Computed values

With r2SCAN+rVV10, we obtain for Ni2CuAl [P4/mmm] a formation energy from the elements of -0.4 eV/atom. In the lab, Ni2CuAl (alloy, Pm-3m) shows a formation enthalpy of -155.6 kJ/mol, or -0.4032 eV/atom (high-temperature direct reaction calorimetry).

Calculations on Au3Ag4 [Immm, orthorhombic] with MACE-MPA-0 (machine-learned potential) yield a formation energy from the elements of -0.1 eV/atom.

Calculations on HfTi2Ga3 [P-3m1, trigonal] with PET-OMat-S (machine-learned potential) yield a formation energy from the elements of -0.3 eV/atom.

Calculations on Ti5VC3 [P31m, trigonal] with r2SCAN meta-GGA yield a formation energy from the elements of -0.7 eV/atom.

With MACE-MPA-0+D3(BJ) (machine-learned potential), we obtain for uzonite (tetraarsenic pentasulfide) a formation energy from the elements of -0.2 eV/atom.

With PET-OMAD-S (machine-learned potential), we obtain for Hf2TaC2 [R-3m] a formation energy from the elements of -0.8 eV/atom.

Calculations on Zr4Nb4SiGe3 [I4mm] with PET-MAD-S 1.6 (machine-learned potential) yield a formation energy from the elements of -0.8 eV/atom.

With DFT (PBEsol), we obtain for BaCu2Sb2 [P4/nmm, tetragonal] a formation energy from the elements of -0.5 eV/atom.

With r2SCAN+rVV10+SOC, we obtain for BaYAgS2Se [Cmcm, orthorhombic] a formation energy from the elements of -1.9 eV/atom.

Calculations on ordered In0.5Ga0.5Sb0.25As0.75 [P4mm, tetragonal] with DFT (PBEsol) yield a formation energy from the elements of 0.0 eV/atom.

With DFT (PBEsol), we obtain for YZnAsO [P4/nmm, tetragonal] a formation energy from the elements of -1.9 eV/atom.

Calculations on Ca3ZnO4 [Cmmm, orthorhombic] with revTPSS (remark: doubtful: it includes the strain energy of another functional's geometry) yield a formation energy from the elements of -2.5 eV/atom.

Calculations on AuCoS2 [P63/mmc, hexagonal] with r2SCAN+rVV10 (remark: doubtful: it includes the strain energy of another functional's geometry) yield a formation energy from the elements of -0.5 eV/atom.

With DFT (PBEsol), we obtain for ZnAgGaTe3 [Cm, monoclinic] a formation energy from the elements of -0.3 eV/atom.

Calculations on HfCuGa [P-6m2] with r2SCAN+rVV10+SOC yield a formation energy from the elements of -0.5 eV/atom.

Calculations on LaBiGa2O6 [R3, rhombohedral] with DFT-LDA yield a formation energy from the elements of -2.5 eV/atom.